DFT results

Crystal	Symmetry	System	Method	Result	lab value
AgBC<sub>4</sub>N<sub>4</sub>	P-43m	substitutional Ca on the Ag site, 1 out of 4	r2SCAN	calculated widest gap in the density of states around E<sub>F</sub> 4.090 eV; calculated ε(lowest unoccupied) − ε(highest occupied) 0.000 eV	-
Cs<sub>2</sub>SnSb<sub>2</sub>	C2/c	neutral Sn vacancy defect, 30-atom host supercell	HSE06	calculated widest gap in the density of states around E<sub>F</sub> 0.815 eV; calculated ε(lowest unoccupied) − ε(highest occupied) 0.815 eV	-
La<sub>3</sub>CuGeS<sub>7</sub>	P6<sub>3</sub>	substitutional P on the S site (site 2 of 3), 1 out of 14	HSEsol	calculated widest gap in the density of states around E<sub>F</sub> 1.216 eV; calculated ε(lowest unoccupied) − ε(highest occupied) 0.624 eV; net magnetic moment of the simulation cell (spin only) 1 Bohr magnetons; maximum local spin moment 0.262 Bohr magnetons	undoped La3CuGeS7 (hexagonal, P63): band gap 2.57 eV (approximate value)
SrO2	Cmcm	Rb substituting for Sr, 1 in 12	PBE0	calculated widest gap in the density of states around E<sub>F</sub> 2.826 eV; calculated ε(lowest unoccupied) − ε(highest occupied) 2.306 eV; net magnetic moment of the simulation cell (spin only) 1 Bohr magnetons; maximum local spin moment 0.343 Bohr magnetons	-
HfSnPtS<sub>6</sub>	P3m1	substitutional Pb on the Sn site, 1 out of 4	r2SCAN+D3(BJ)	calculated widest gap in the density of states around E<sub>F</sub> 0.286 eV; calculated ε(lowest unoccupied) − ε(highest occupied) 0.286 eV	-
chalcopyrite-type ZnSiP<sub>2</sub>	-	substitutional Sb on the Zn site, 1 out of 10	HSE06	calculated widest gap in the density of states around E<sub>F</sub> 0.927 eV; calculated ε(lowest unoccupied) − ε(highest occupied) 0.000 eV	undoped ZnSiP2 (I-42d): band gap 2.07 eV (experimental pseudodirect gap quoted from Landolt-Börnstein)
YSc<sub>2</sub>InN<sub>4</sub>	C2/m	neutral N vacancy defect (next to 1 In, 4 Sc and 1 Y), 32-atom host supercell	HSE06	calculated widest gap in the density of states around E<sub>F</sub> 1.440 eV; calculated ε(lowest unoccupied) − ε(highest occupied) 0.000 eV	-
NaLiTe	Pnma	-	r2SCANh	calculated widest gap in the density of states around E<sub>F</sub> 3.658 eV; calculated ε(lowest unoccupied) − ε(highest occupied) 3.658 eV	-
MgCd<sub>2</sub>SSe<sub>2</sub>	Cmc2<sub>1</sub>	-	GW (G0W0 from r2SCAN)	calculated widest gap in the density of states around E<sub>F</sub> 2.497 eV; calculated ε(lowest unoccupied) − ε(highest occupied) 2.497 eV	-
AgBi2O3F	P21/m	neutral Bi vacancy (next to 5 O), 28-atom cell	vdW-DF3-opt1	calculated widest gap in the density of states around E<sub>F</sub> 1.689 eV; calculated ε(lowest unoccupied) − ε(highest occupied) 0.000 eV	-
GeSi<sub>2</sub>	I4<sub>1</sub>/amd	neutral H interstitial, 30-atom host supercell	HSE06	calculated widest gap in the density of states around E<sub>F</sub> 0.843 eV; calculated ε(lowest unoccupied) − ε(highest occupied) 0.000 eV	-
SnSi<sub>5</sub>C<sub>6</sub>	Cm	-	LAK	calculated widest gap in the density of states around E<sub>F</sub> 2.793 eV; calculated ε(lowest unoccupied) − ε(highest occupied) 2.793 eV	-
monoclinic La<sub>2</sub>MnNiO<sub>6</sub>	-	neutral O interstitial, 40-atom host supercell	r2SCAN	calculated widest gap in the density of states around E<sub>F</sub> 1.358 eV; calculated ε(lowest unoccupied) − ε(highest occupied) 1.358 eV	undoped La2MnNiO6 (monoclinic B-site ordered double perovskite, P21/c): band gap 1.42 eV (ceramic, UV-visible absorption)
Pb<sub>3</sub>Ti<sub>2</sub>SnO<sub>9</sub>	Pmm2	neutral Pb-on-Ti antisite defect, 30-atom host supercell	HSE06	calculated widest gap in the density of states around E<sub>F</sub> 3.128 eV; calculated ε(lowest unoccupied) − ε(highest occupied) 3.128 eV	-
ordered Si<sub>0.5</sub>Ge<sub>0.375</sub>Sn<sub>0.125</sub>	Amm2	neutral Si-on-Sn antisite defect, 32-atom host supercell	HSE06	calculated widest gap in the density of states around E<sub>F</sub> 0.719 eV; calculated ε(lowest unoccupied) − ε(highest occupied) 0.719 eV	-
Cd<sub>3</sub>SeTe<sub>2</sub>	P-4m2	substitutional I on the Te site (site 2 of 3), 1 out of 8	AK13	calculated widest gap in the density of states around E<sub>F</sub> 1.637 eV; calculated ε(lowest unoccupied) − ε(highest occupied) 0.000 eV	-
Pb8S5Se3	Cm	Sb substituting for Se (site 3 of 3), 16.7% Sb	HSE06	calculated widest gap in the density of states around E<sub>F</sub> 0.509 eV; calculated ε(lowest unoccupied) − ε(highest occupied) 0.000 eV	-
monoclinic AlNbO<sub>4</sub>	C2/m	-	HISS	calculated widest gap in the density of states around E<sub>F</sub> 6.019 eV; calculated ε(lowest unoccupied) − ε(highest occupied) 6.019 eV	-
Na<sub>3</sub>TeH	P6<sub>3</sub>/mmc	substitutional Se on the Te site, 1 out of 6	HSE06	calculated widest gap in the density of states around E<sub>F</sub> 3.378 eV; calculated ε(lowest unoccupied) − ε(highest occupied) 3.378 eV	-
Mg<sub>2</sub>Cd<sub>3</sub>HgTe<sub>6</sub>	P-4m2	neutral Cd-on-Te antisite defect (site 2 of 3), 24-atom host supercell	MGGAC	calculated widest gap in the density of states around E<sub>F</sub> 1.115 eV; calculated ε(lowest unoccupied) − ε(highest occupied) 0.000 eV	-
calcium manganese chloride (CaMnCl6)	#5	-	r2SCAN	calculated widest gap in the density of states around E<sub>F</sub> 1.470 eV; calculated ε(lowest unoccupied) − ε(highest occupied) 1.470 eV	-
Pb3O4	P42/mbc	-	LDA	calculated widest gap in the density of states around E<sub>F</sub> 1.126 eV; calculated ε(lowest unoccupied) − ε(highest occupied) 1.126 eV	band gap 2.14 eV (red lead)
Cd<sub>6</sub>SSe<sub>3</sub>Te<sub>2</sub>	Cm	-	PBEsol	calculated widest gap in the density of states around E<sub>F</sub> 0.458 eV; calculated ε(lowest unoccupied) − ε(highest occupied) 0.458 eV	-
K<sub>3</sub>NO<sub>3</sub>	I4cm	substitutional Sr on the K site (6-fold site), doped with 4.17% strontium	HSE06	calculated widest gap in the density of states around E<sub>F</sub> 0.784 eV; net magnetic moment of the simulation cell (spin only) 1 Bohr magnetons; maximum local spin moment 0.095 Bohr magnetons	-